DFT results

## scheelite-type IO4Rb
HSE06 results
average volume per atom: 19.7 A^3/atom
expt.: volume 19.04 Å³/atom (diffraction)

## MnFeCo3Pd3 [C2/m]
r2SCAN results
average volume per atom: 13.3 A^3/atom

## Br2CdCl2Rb2 [I4/mmm, No. 139]
PBEsol results
average volume per atom: 32.4 A^3/atom

## AlRh12Ti3 [Fmm2, No. 42]
PBEsol results
average volume per atom: 13.9 A^3/atom

## B3CV3 [Cmcm, No. 63]
PBEsol results
average volume per atom: 8.4 A^3/atom

## Al3As2Sb [Imm2, No. 44]
PBEsol results
average volume per atom: 24.9 A^3/atom

## Nb4Ru [C2/m, No. 12]
r2SCAN results
average volume per atom: 17.0 A^3/atom

## Pd6AlCd [P4/mmm]
mBEEF results
average volume per atom: 15.1 A^3/atom

## In2Te [C2/m, No. 12]
PBEsol results
average volume per atom: 29.5 A^3/atom

## MoPtTa2 [P4/mmm, No. 123]
HSEsol results
average volume per atom: 16.3 A^3/atom

## ordered LaRuSn0.5Si0.5 [P4mm, No. 99]
r2SCAN+SOC results
average volume per atom: 23.3 A^3/atom

## Al2Fe3Si3 [P-1, No. 2]
r2SCAN results
average volume per atom: 12.0 A^3/atom
expt.: volume 12.54 Å³/atom (293 K, diffraction)